DFT results

When La3Sc(0001) surface in P6_3/mmc, hexagonal (5.7-Å-thick slab) is calculated with PBE (remark: doubtful: it includes the strain energy of another functional's geometry), the surface energy is 0.72 J/m².

We ran PET-MAD-S 1.6 (machine-learned potential) on a neutral F interstitial in Hf2S2SeTe in Pm (24-atom cell, from the pure elements) (remark: doubtful: it includes the strain energy of another functional's geometry) and found that its defect formation energy is -2.36 eV.

When Ru substituting for Mo (6-fold site) in HfMoCN in P3 (1 in 9) is calculated with PET-MAD-S 1.6 (machine-learned potential), the substitution energy is 2.25 eV.

When Cu2Ni3Sn2(001) surface in C2/m, monoclinic (4.8-Å-thick slab) is calculated with LDA, the density of states within about 0.2 eV of the Fermi level is 0.779 states/eV per atom.

When CoNiBr4 in C2/m, monoclinic is calculated with LDA, the volume is 21.2 Å³ per atom.

We ran PBE0 on AlIn2BN4 in Cm, monoclinic and found that its calculated band gap is 2.32 eV.

We ran LDA on Be2ZnCdO4 in Pm and found that its volume is 9.5 Å³ per atom.

We ran PBE on a neutral missing Hf atom in m-HfO2 (24-atom supercell) (remark: doubtful: the moment doesn't fit the electron count, so bands are partly filled on this k-mesh) and found that its net spin moment of the cell is 2.135 μB and its largest spin moment on one atom is 0.676 μB.

When a neutral missing Cs atom in Cs2NaBiF6 in P4/mmm, tetragonal (30-atom supercell) is calculated with PBEsol, the mean outward shift of the defect site's first shell of neighbours is 0.038 Å and the largest shift of a host atom is 0.261 Å.

We ran PBE+D3(BJ) on MoSeS in C2/m and found that its energy of formation is -0.85 eV per atom.

When MnS in Cmc21 is calculated with HSE06, the calculated widest gap near the Fermi level is 3.708 eV, the calculated gap between filled and empty levels is 3.708 eV and the largest spin moment on one atom is 4.209 μB. Measurements on MnS (α, Fm-3m) find an ordered moment of 5 μB (for Mn, 4.2 K).

When Ge on the Ga site in ZnAlGaSe4 in I-4, tetragonal (1 out of 5) is calculated with PBEsol, the calculated widest gap near the Fermi level is 1.114 eV and the calculated gap between filled and empty levels is 0.080 eV.

We ran PBEsol on the (001) surface of CsSbO2 in C2/c (4.7 Å film) and found that its electron affinity is 1.94 eV.

We ran r2SCAN on InAlAsSb in R3m, rhombohedral and found that its density of states within about 0.2 eV of the Fermi level is 0.417 states/eV per atom and its mean Fermi velocity is 8.203 10⁵ m/s.

When N on the S site (next to 3 Ta) in TaMoS4 in P-6m2, hexagonal (1 out of 16) is calculated with PBE+D3(BJ), the lattice constant a is 3.211 Å, the lattice constant c is 12.03 Å, the mean distance from the doped site to its 3 nearest neighbours is 2.018 Å and the change in volume per atom is -0.824 %.

When γ-Ni2SiO4 is calculated with PBE, the largest spin moment on one atom is 1.608 μB. When Ni2SiO4 (Pnma) is measured, the ordered moment is 2.08 μB (for Ni, the larger of two sites' moments, at 2 K, by neutron diffraction, on a powder).

When CoAg in P6_3/mmc, hexagonal is calculated with PBEsol, the longitudinal speed of sound in a polycrystal is 4.796 km/s, the transverse speed of sound in a polycrystal is 2.366 km/s and the elastic Debye temperature is 330.3 K.

When rock salt NbC(110) surface (14.3-Å-thick slab) is calculated with MEAM (force field), the surface energy is 2.66 J/m². In the lab, NbC (Fm-3m) shows a mean surface energy of 2.35 J/m².

When rhombohedral NaNbO3 in R3c, rhombohedral is calculated with PBEsol, the static permittivity is 52.7. When NaNbO3 (Pbcm) is measured, the static permittivity is 600 (single crystal).

We ran WC on InGaS2 in Pmn2_1, orthorhombic (remark: doubtful: it includes the strain energy of another functional's geometry) and found that its energy of formation is -0.56 eV per atom.

When a sheet of BiSbSeTe2 is calculated with PBE (remark: doubtful), the ionization potential is 4.95 eV.

We ran PBEsol on a neutral missing Cu atom in θ-CuGa2 in P4/mmm, tetragonal (supercell of 24 atoms, under gallium-rich conditions) and found that its defect formation energy is 0.16 eV.

We ran SCAN on Ge4S5Se3 in Cm, monoclinic (remark: doubtful: it includes the strain energy of another functional's geometry) and found that its energy of formation is -0.20 eV per atom.

We ran HSE06 on GaSb(110) surface (17.3-Å-thick slab) and found that its ionization potential is 4.83 eV. In the lab, it shows an ionisation energy of 4.76 eV (single crystal, (110) face, photoelectric threshold).